| formula | space group | case | theory | remark | theoretical widest band gap in the vicinity of the Fermi level [eV] | theoretical HOMO-LUMO gap [eV] | experiment |
|---|---|---|---|---|---|---|---|
| HfZr2TiO8 | I-4 | neutral O vacancy (3-fold site), 24-atom cell | HSEsol | - | 2.984 | 1.346 | - |
| HfO2 | Pca21 | neutral O vacancy (4-fold site), 24-atom cell | r²SCAN | - | 2.499 | 1.694 | undoped HfO2 (phase not stated): band gap 5.5 eV |
| Al3Ta3N8 | R-3m, #166 | C_N center (next to 3 Al and 1 Ta), 1 in 16 | GGA-PBE | - | 0.319 | 0.000 | - |
| SnSi5C6 | P3m1, #156 | In_Sn center, 1 in 4 | PBE+D3(BJ) | - | 0.611 | 0.000 | - |
| CoSO4 | Cmcm, #63 | Cl_O center (1-fold site), 1 in 24 | GGA-PBE | - | 0.398 | 0.398 | - |
| ordered W0.5Mo0.5Se2 | P-6m2, #187 | I_Se center (next to 3 W), 1 in 16 | vdW-DF-cx | - | 0.538 | 0.000 | W0.5Mo0.5Se2 (monolayer, P63/mmc): optical gap 1.57 eV (monolayer, 300 K, photoluminescence) |
| ordered AlAs0.5Sb0.5 | R3m, #160 | neutral Sb_Al center (next to 3 As and 1 Sb), 28-atom cell | DFT-LDA | - | 0.689 | 0.689 | - |
| GeSi2N4 | Pm, #6 | - | HSE03 | - | 4.984 | 4.984 | - |
| KPd2O3 | R-3m, #166 | neutral V_Pd center (6-fold site), 24-atom cell | DFT-LDA | doubtful: the moment doesn't fit the electron count, so bands are partly filled on this k-mesh | 0.269 | 0.000 | - |
| ordered Hf0.75Zr0.25O2 | Amm2, #38 | - | WC | - | 4.310 | 4.310 | - |
| CaHf2O5 | Cmcm | - | HSE06@PBE | - | 6.551 | 6.551 | - |
| Zn6S5Se | P3m1, #156 | Cl_S center (site 1 of 5), 5% Cl | revPBE | - | 1.329 | 0.000 | - |